Calculated properties

Formula; Space group; Case; Theory; Remark; Cell volume per atom [Å³/atom]; lab value
tetragonal MoNiSr₂O₆; -; -; PET-OMat-S (machine-learned potential); -; 12.6; volume 12.16 Å³/atom (diffraction)
CdBaSb₂; I4/mmm; (001) biaxial strain, ε = -3%; DFT-PBEsol; -; 29.7; -
InGa3N2As2; Pm; +0.5% uniaxial strain along [010]; DFT-PBE; -; 18.5; -
Ge₂OF₂; C2/m; (001) biaxial strain, ε = -0.5%; vdW-DF-cx; -; 15.5; -
Ba2TiSnO6; Pmm2; -; MACE-MPA-0 (machine-learned potential); -; 14.0; -
PbP; C2/m; -; DFT (LDA); -; 24.5; -
Ga₅CoLu; P4/mmm; -2% uniaxial strain parallel to [001]; SevenNet-l3i5 (machine-learned potential); -; 16.9; -
magnetite (Fe₃O₄); -; -; SevenNet-0 (machine-learned potential); not the ground state; 11.2; volume 10.57 Å³/atom (293 K, diffraction)
SnGe₉; Imm2; -; DFT (LDA); -; 23.7; -
Ga₃In₂N₂As₃; Imm2; -; PET-MAD-S 1.6 (machine-learned potential); -; 19.5; -
La2YLuO6; Pm; -2.4% uniaxial strain along [010]; SevenNet-0 (machine-learned potential); -; 15.1; -
ZrSiC₂; P3m1; (0001) biaxial strain, ε = -0.8%; DFT (r2SCAN); -; 13.2; -